DFT results

| Crystal | Space group | System | Method | Remark | Result | experiment |
|---|---|---|---|---|---|---|
| HgS₂Zn | P3m1 | - | SevenNet-l3i5+D3(BJ) (machine-learned potential) | - | volume 22.6 Å³/atom | - |
| Y2Sc5N7 | Immm | +3% shear strain between [010] and [001] | PBEsol | - | theoretical band gap 0.00 eV | - |
| GaN₃Y₂ | P3̄m1 | at 10 GPa | PBEsol | - | lattice constant a 3.283 Å; lattice constant c 7.724 Å; density 6.671 g/cm³; mean distance to the nearest neighbour 2.266 Å; mean distance from the Ga site to its 6 nearest neighbours 2.200 Å | - |
| HfO₄Zr | P2₁/m | -1.5% (010) biaxial strain | TPSS | - | theoretical smallest direct gap 4.406 eV | - |
| AlGa₅N₆ | R3 | - | PBE | - | volume 11.6 Å³/atom | - |
| As₂AuCo | P3̄m1 | - | WC | - | volume 16.4 Å³/atom | - |
| Mg2Co2ZnO5 | P1 | - | PBE+U | - | largest spin moment on one atom 2.680 μB | - |
| Al₂LaO₆Y | Imm2 | +0.5% (001) biaxial strain | PBE | - | lattice constant a 5.367 Å; lattice constant b 7.590 Å; lattice constant c 5.344 Å; density 5.763 g/cm³; mean distance to the nearest neighbour 2.002 Å; shortest distance from O to its first shell of neighbours 1.915 Å | - |
| In₂SSeTe | R3m | same cell size and shape as Sb₂SSeTe | optB88-vdW | - | density of states within about 0.2 eV of the Fermi level 0.259 states/eV per atom | - |
| SnHfO4 | Cmmm | - | r2SCAN | - | shear modulus (Hill average) 105.2 GPa; Young's modulus (Hill average) 272.3 GPa; Poisson's ratio (Hill average) 0.294; longitudinal speed of sound in a polycrystal 6.662 km/s; transverse speed of sound in a polycrystal 3.598 km/s | - |
| ReO3-type F₃Sc | - | - | PET-MAD-S 1.6 (machine-learned potential) | - | volume 16.4 Å³/atom | volume 16.15 Å³/atom (300 K, diffraction) |
| InLa₂Ru₆Si₃ | Pmm2 | +3% [001] uniaxial strain, lateral dimensions fixed | PBE | - | theoretical band gap 0.00 eV | - |
| Sn4Ge3Si5 | Cm | - | PBEsol+D3(BJ) | - | theoretical band gap 0.00 eV | - |
| N₂P₂Ti₃ | P2₁/m | - | PBE | doubtful: it includes the strain energy of another functional's geometry | formation energy -0.94 eV/atom | - |
| Ge₂NiPd | Pmn2₁ | +1.5% (001) biaxial strain | r2SCAN | - | density of states within about 0.2 eV of the Fermi level 0.293 states/eV per atom; energy relative to the unstrained cell 3.839 meV/atom; mean in-plane stress, positive in tension 2.783 GPa | - |
| MnPtNi2 | Cmmm | - | RPBE | not the ground state | theoretical band gap 0.00 eV | - |
| CaO₆Sn₂Sr | I4̄2m | - | PBE | - | theoretical band gap 1.80 eV | - |
| Ba₂Cu₃O₈Y | P4/mmm | - | PBEsol | - | volume 12.1 Å³/atom | - |
| Hf₃N₈Si₃ | R3 | +0.5% [11̄00] uniaxial strain | PBEsol | - | energy relative to the unstrained cell 0.136 meV/atom; uniaxial stress, positive in tension 0.867 GPa | - |
| Hf₅S₆Se₄ | P3̄m1 | P3̄m1-type order, 40% pairs of dissimilar atoms | LDA | doubtful: it includes the strain energy of another functional's geometry | energy relative to the P3m1 order -2.263 meV/atom | - |
| Ag₃BO₃ | R32 | +2.4% [0001] uniaxial strain | LDA | - | energy relative to the unstrained cell 1.230 meV/atom; uniaxial stress, positive in tension 1.238 GPa | - |
| Ag₃Cu₃Sn₂ | Pmm2 | biaxially strained by +1.5% in the (100) plane, cell otherwise fixed | LDA | - | mean distance to the nearest neighbour 2.715 Å; shortest distance from Cu to its first shell of neighbours 2.653 Å; longest distance from Cu to its first shell of neighbours 3.147 Å | - |
| Pt₆STe₅ | Cm | sheared by +1.8% between the [100] and [010] axes | PBEsol | - | mean distance to the nearest neighbour 2.505 Å; shortest distance from S to its first shell of neighbours 2.342 Å; longest distance from S to its first shell of neighbours 2.345 Å | - |
| trigonal LiNbO₃ | - | -2% [11̄00] uniaxial strain | r2SCAN+D3(BJ) | - | mean electronic relative permittivity 4.907; long-wavelength refractive index (mean over directions) 2.215 | unstrained LiNbO3 (R3c): electronic permittivity 4.5 (single crystal, at 1060 nm, square of refractive index at 1.06 um), refractive index 2.31 |